[PET-OMAD-S (machine-learned potential)] B3P2N (Cmc21): V/N = 9.4 Å^3/atom
[Stillinger-Weber (force field)] hexagonal zinc sulfide, ε_biax = +2.4% in the (0001) plane: V/N = 20.2 Å^3/atom; vs measured: unstrained ZnS (P63mc): volume 19.81 Å³/atom (diffraction)
[PBE0@PBE] MgCd2ZnTe4 (Cm), ε_biax = +2% in the (001) plane: calculated direct band gap = 2.230 eV
[r²SCAN] cubic niobium nitride, under 3 GPa: V/N = 10.9 Å^3/atom; vs measured: NbN (Fm-3m) at ambient pressure: volume 10.57 Å³/atom (diffraction)
[GGA-PBEsol] cesium tetrachloromercurate (P2_1), (010) in-plane biaxial strain of +1.6%, no out-of-plane cell relaxation (remark: doubtful): orientationally averaged effective hole mass (harmonic average) = 1.458 m_e
[optB88-vdW] Sr3Hf2ZrO9 (P4/mmm), ε_biax = +3% in the (001) plane: conduction-band effective mass = 0.54 m_e
[mBJ] cubic cobalt(II,III) oxide, under 4.5 GPa: magnetization M = 1.11 μB per atom
[LAK] Si2GeO6 (C222), +3% biaxial strain in the (100) plane: calculated bandgap = 4.67 eV
[GGA-PBE] beta-BiPd, uniaxial strain ε = +0.5% along [100]: V/N = 22.0 Å^3/atom; vs measured: unstrained BiPd (Cmc21): volume 20.90 Å³/atom (diffraction)
[SevenNet-l3i5 (machine-learned potential)] Sr2HfZrO6 (P4/mmm), under 2.5 GPa: V/N = 14.3 Å^3/atom
[r²SCAN] LiNbO3-type InFeO3, ε_biax = +1% in the (11-20) plane (remark: not the ground state): maximum local spin moment = 4.139 μ_B, strain-induced change in total energy = 1.607 meV per atom, average in-plane stress (σxx + σyy)/2 (tensile > 0) = 2.489 GPa
[GGA-PBE] rhodium (Fm-3m): density of states within about 0.2 eV of the Fermi energy = 1.383 states/eV per atom, avg. Fermi velocity vF = 5.806 10⁵ m/s, G_VRH = 148.2 GPa, E_Hill = 371.9 GPa, C11 = 401.6 GPa, C12 = 178.1 GPa; vs measured: shear modulus 147 GPa (fcc, 298 K, annealed), Young's modulus 373 GPa (fcc), C11 412.6 GPa (single crystal, 300 K), C12 194 GPa (single crystal)
[HSE06@PBE] SrGeO3 (R32), at 15 GPa: calculated direct band gap = 3.678 eV; vs measured: SrGeO3 (cubic perovskite, Pm-3m) at ambient pressure: smallest direct gap 3.5 eV
[PET-OMAD-S (machine-learned potential)] α-Ta5Si3 (I4/mcm), -1% biaxial strain in the (110) plane: V/N = 15.4 Å^3/atom; vs measured: unstrained Ta5Si3 (I4/mcm): volume 15.76 Å³/atom (diffraction)
[GGA-PBEsol] Pd2InSn (P4/mmm) (remark: doubtful): density of states within about 0.2 eV of the Fermi energy = 0.320 states/eV per atom
[GGA-PBE] MgRuO3 (R-3): density of states within about 0.2 eV of the Fermi energy = 0.369 states/eV per atom, spin polarization around the Fermi energy = -94.24 %, maximum local spin moment = 1.514 μ_B
[GGA-PBEsol] lithium orthovanadate (Pnma), uniaxial strain ε = -3% along [001]: V/N = 10.6 Å^3/atom; vs measured: unstrained Li3VO4 (Pmn21): volume 10.65 Å³/atom (diffraction)
[HSE] SnO2 (P6222), on the lattice of TiO2: calculated direct band gap = 3.864 eV; vs measured: unstrained SnO2 (rutile, P42/mnm): band gap 3.7 eV
[GGA-PBE] double perovskite LiLa2RuO6, uniaxial strain ε = +1.5% along [010] (remark: not the ground state): distance from Ru to its farthest first-shell neighbor = 1.983 Å, ⟨ε⊥⟩ = -0.422 %
[GGA-PBEsol] Na2Ag3Cl5 (C2/m), -3% biaxial strain in the (100) plane: cell length a = 13.29 Å, b lattice parameter = 3.808 Å, unit-cell parameter c = 9.126 Å, density ρ = 4.462 g/cm3, mean nearest-neighbor separation = 2.707 Å, minimum first-shell distance around Na = 2.731 Å
[MACE-MPA-0 (machine-learned potential)] MgCu2Zn2O5 (R3m): compression modulus = 122 GPa
[GGA-PBEsol] FeNi2 (I4/mmm), lattice parameters set to PtNi2 values: lowest q = 0 optical phonon frequency ν_opt (minus sign if imaginary) = 154.0 cm-1
[GGA-PBE] aluminum niobate (P-4m2): calculated direct band gap = 2.112 eV
[GW (G0W0 from PBE)] tetragonal barium titanate (P4mm): calculated direct band gap = 3.721 eV; vs measured: smallest direct gap 3.05 eV (tetragonal, single crystal, 298 K, from k^2 extrapolation, optical absorption edge)